LuAl in #221 by r2SCAN (remark: without LO-TO splitting) -> highest optical phonon frequency at Γ 246 cm⁻¹
RbTe in #55 by SG4 -> volume per atom 38 A^3/atom
IrAgCu2 in P4/mmm by PBEsol -> electronic DOS in a window of about ±0.2 eV centered on the Fermi energy 0.920 states/eV per atom, average Fermi velocity 3.455 10⁵ m/s, G_H 62.58 GPa, Hill-averaged Young's modulus 168.9 GPa, elastic stiffness constant C11 285.8 GPa, elastic stiffness constant C12 133.1 GPa
ZrTa2Ru in #99 by HSE06 -> electronic DOS in a window of about ±0.2 eV centered on the Fermi energy 0.487 states/eV per atom, average Fermi velocity 6.592 10⁵ m/s, G_H 91.27 GPa, Hill-averaged Young's modulus 236.8 GPa, elastic stiffness constant C11 336.8 GPa, elastic stiffness constant C12 148.5 GPa
AgAuS in P21/m by HSE06 -> a-axis length 4.419 Å, unit-cell parameter b 6.010 Å, length of lattice vector c 5.874 Å, mass per unit volume 7.589 g cm⁻³, average nearest-neighbor distance 2.392 Å, average distance between S and its 4 nearest neighbours 2.415 Å [measured: AgAuS (petrovskaite): density 9.44 g/cm³ (X-ray density)]
RuPt in #123, shear strain of +6.75% between the [100] and [001] directions by PET-OMAD-S (machine-learned potential) (remark: without LO-TO splitting) -> highest optical phonon frequency at Γ 234 cm⁻¹
SbF3 in Ama2, at 0.5 GPa by PET-OMAD-S+D3(BJ) (machine-learned potential) (remark: without LO-TO splitting) -> highest optical phonon frequency at Γ 535 cm⁻¹
YZr2N3 in P-3m1 by r2SCAN -> resistivity ρ at 300 K 19 μΩ cm
TiAlB4 in #191, superlattice with a 2 + 2 repeat by r2SCAN -> electronic DOS in a window of about ±0.4 eV centered on the Fermi energy 0.189 states/eV per atom
Hf2In2N in #166 by PET-OMAD-S (machine-learned potential) -> lowest optical phonon frequency at Γ (imaginary shown as negative) 66.32 cm⁻¹
Sn2Zn2S3Se in #156 by r2SCAN -> electron effective mass m* 0.52 m_e
stannite Cu2CdSnS4 in I-42m by r2SCAN -> lowest optical phonon frequency at Γ (imaginary shown as negative) 60.80 cm⁻¹
Cu3AlS4 in #121 by PET-MAD-S 1.6 (machine-learned potential) -> G_H 25.41 GPa, Hill-averaged Young's modulus 69.37 GPa, elastic stiffness constant C11 106.2 GPa, elastic stiffness constant C12 76.28 GPa, elastic stiffness constant C13 74.89 GPa, elastic stiffness constant C33 107.4 GPa
Hf2VMo2 in #166, +2.4% [11-20] uniaxial strain by PET-OMAD-S (machine-learned potential) -> volume per atom 17 A^3/atom
β-copper aluminum oxide by LDA (remark: doubtful: the gap is so narrow that the bands may be inverted) -> reciprocal of the direction-averaged inverse hole effective mass 6.226 m_e [measured: CuAlO2 (delafossite 3R, R-3m): hole mass 0.9 m_e (single crystal, in the basal plane, 300 K, ARPES)]
CdHgSe2 in #160 by r2SCAN (remark: without LO-TO splitting) -> highest optical phonon frequency at Γ 186 cm⁻¹
Na2InSbI3Br3 in #1 by MACE-MPA-0 (machine-learned potential) -> enthalpy of formation -1.0 eV atom⁻¹
Au2Cu3 in #139, under 3 GPa by PBEsol -> lowest optical phonon frequency at Γ (imaginary shown as negative) 86.67 cm⁻¹
ScTl2InCl6 in R3 by PBEsol -> lowest optical phonon frequency at Γ (imaginary shown as negative) 32.07 cm⁻¹, ⟨ε_∞⟩ 4.096, direction-averaged n(0) 2.024
Ti3TaC2 in #166 by N12 -> enthalpy of formation -0.7 eV atom⁻¹
K2SnH6 in #225 by MACE-MPA-0 (machine-learned potential) -> v_L (polycrystal) 2.839 km/s, transverse wave speed c_T in a polycrystalline solid 1.415 km/s, elastic-constant Debye temperature T_D 188.7 K
InGa5Sb6 in #146, (0001) biaxial strain, ε = -2% by PBEsol -> lowest optical phonon frequency at Γ (imaginary shown as negative) 33.87 cm⁻¹
SrPbLaTaO6 in #8 by SevenNet-0 (machine-learned potential) -> G_H 35.10 GPa, Hill-averaged Young's modulus 95.07 GPa, Poisson's ratio from the Hill-averaged bulk and shear moduli 0.354, v_L (polycrystal) 4.548 km/s, transverse wave speed c_T in a polycrystalline solid 2.160 km/s, elastic-constant Debye temperature T_D 289.0 K
iron monosilicide in #221, (110) biaxial strain, ε = +1% by r2SCAN -> volume per atom 10 A^3/atom
Ge3Te in #123 by r2SCAN -> enthalpy of formation 0.3 eV atom⁻¹
RbK2ScCl6 in #148 by LDA -> volume per atom 29 A^3/atom
monoclinic Cu2SiS3, +1.2% [001] uniaxial strain by HSE06 -> computed minimum direct band gap 2.419 eV, strain energy 0.823 meV per atom, longitudinal stress in uniaxial tension (+) or compression (−) 1.245 GPa [measured: unstrained Cu2SiS3 (Cc): band gap 2.56 eV (powder)]
thortveitite-type scandium pyrogermanate, (100) biaxial strain, ε = +1.5% by PBEsol -> lowest optical phonon frequency at Γ (imaginary shown as negative) -68.23 cm⁻¹
TiNb2WP4 in #25 by r2SCAN -> volume per atom 15 A^3/atom
Si2Se3S in #5 by PBEsol -> volume per atom 25 A^3/atom
chalcopyrite magnesium silicon arsenide, (001) biaxial strain, ε = -1.5% by HSE06 -> computed minimum direct band gap 1.964 eV, strain energy 2.611 meV per atom, avg. in-plane stress (+ = tension) -1.210 GPa [measured: unstrained MgSiAs2 (I-42d): optical gap 1.83 eV (at an unstated temperature)]
Mg3PdAl3Ge2 in #189 by r2SCAN -> computed E_gap 0.0 eV